Computed values

At the r²SCAN level, the nickel silicide Ni3Si (I4/mmm) shows a calculated density of 8.12 g/cm3, a cohesive energy E_c of 5.05 eV atom⁻¹ and a total DOS at the Fermi energy of 0.502 per eV per atom. In experiments on Ni3Si (cubic, Pm-3m), the density is 7.9 g/cm³. At the r²SCAN level, Na2HfS3 (C2/m) shows a net spin moment of 0.00 Bohr magnetons per atom. At the RPBE level, the (101) facet of vanadium copper germanide V4CuGe3 (I4/mcm) (remark: relaxed again to a volume 9% larger than its try's) shows a DFT (RPBE) adsorption energy for H* of -0.64 eV, a DFT (RPBE) adsorption energy for N* of -1.52 eV and a ΔE_H* − ΔE_N* (RPBE) of 0.88 eV. At the r2SCAN+D4 level, Ti(SO4)2 (P-3) shows a calculated E_gap of 2.81 eV. At the r²SCAN level, the calcium aluminum oxide CaAl2O4 (Cmcm) shows a V/N of 9.5 Å³/atom. When CaAl2O4 (P21/c) is measured, the volume is 12.73 Å³/atom (diffraction). At the r²SCAN level, NdNiSn2 intermetallic (Cmcm) shows a V/N of 22.3 Å³/atom. At the HSE06+D3 level, γ-GaSe (R3m) shows a net spin moment of 0.00 Bohr magnetons per atom. According to r2SCAN+rVV10, Ta2MoSn intermetallic (Fm-3m) has a V/N of 17.8 Å³/atom. According to r2SCAN, 350 °C-annealed GaSb with an AlSb content of 40% and zinc doping of 10^18 cm⁻³ (growth conditions: 520 °C, anion share 0.5, 10^−3 bar hydrogen) (remark: in holes, at the solubility limit) has a log10 of the doping limit in cm⁻³ of 20.45. At the r2SCAN+rVV10 level, the (110) surface of antifluorite K2PtCl6 (Fm-3m) shows a surface energy γ of 0.23 J/m². According to PBE, the (10-11) facet of Ca3Au4 intermetallic (R-3) has a surface energy γ of 0.70 J/m². At the r²SCAN level, a neutral O vacancy in SrNdGaO4 (I4mm) (O-rich) shows a ΔE_f of 5.43 eV.